DFT results

| Formula | Space group | Theory | Remark | ΔHf [eV/atom] | observed |
|---|---|---|---|---|---|
| hexagonal Zr₃Co₃Ge₂Si | #174 | RPBE | doubtful: it includes the strain energy of another functional's geometry | -0.65 | - |
| monoclinic Ni₄AgCuIn₂ | #6 | r²SCAN | doubtful: it includes the strain energy of another functional's geometry | 0.01 | - |
| rhombohedral MgAg₄Sb₂ | #166 | PET-MAD-S 1.6 (machine-learned potential) | - | -0.04 | - |
| tetragonal CuCoAl₂ | #123 | GGA-PBE | - | -0.41 | - |
| monoclinic Ba₂SrTi₃O₉ | #6 | GGA-PBE | - | -3.12 | - |
| tetragonal InTe | - | PET-OMat-S (machine-learned potential) | - | -0.31 | formation enthalpy -17.2 kcal/mol (298 K) |
| monoclinic ordered AlSe₀.₂₅S₀.₇₅ | #6 | GGA-PBEsol | - | -0.75 | - |
| monoclinic InScAl₂O₆ | #8 | r²SCAN | - | -2.96 | - |
| zinc-blende CdS | #216 | LDA | - | -0.67 | formation enthalpy -147.6 kJ/mol (powder, 298 K, oxide melt drop solution calorimetry) |
| hexagonal PbMgS₂ | #187 | rev-vdW-DF2 | - | -0.82 | - |
| tetragonal La₂PtIn₅Ga₅ | #119 | GGA-PBE | - | -0.38 | - |
| cubic TlAu₂CrF₆ | #225 | PBE+U | - | -1.63 | - |
| monoclinic Li₂Au₃Cl₆ | #12 | optB88-vdW | - | -0.85 | - |
| orthorhombic HfZr₂TiSi₄ | #25 | PET-MAD-S 1.6 (machine-learned potential) | - | -0.52 | - |
| rhombohedral VBGe₂ | #160 | PET-OMat-S (machine-learned potential) | - | 0.24 | - |
| tetragonal ScGaAl₂Sb₄ | #123 | SevenNet-0 (machine-learned potential) | - | -0.24 | - |
| trigonal LiHgB₂C₂ | #164 | vdW-DF-cx | doubtful: it includes the strain energy of another functional's geometry | 0.01 | - |
| trigonal Co₂NiSi₆ | #164 | PET-OMat-S (machine-learned potential) | - | -0.44 | - |
| γ-TiCu | #129 | GGA-PBEsol | - | -0.15 | formation enthalpy -22.25 kJ/mol (calorimetry) |
| cubic MnPtAlSn | #216 | PET-OMat-S (machine-learned potential) | - | -0.08 | - |
| monoclinic InGaSe₃ | #12 | GGA-PBEsol | - | -0.41 | - |
| orthorhombic ordered Ga₀.₂Al₀.₈As | #44 | MACE-MPA-0+D3(BJ) (machine-learned potential) | - | -0.41 | - |
| monoclinic ordered GaP₀.₂As₀.₈ | #8 | PBEsol+D3(BJ) | doubtful: it includes the strain energy of another functional's geometry | -0.30 | - |
| tetragonal BaPbNb₂O₆ | #99 | MACE-MPA-0 (machine-learned potential) | - | -2.48 | - |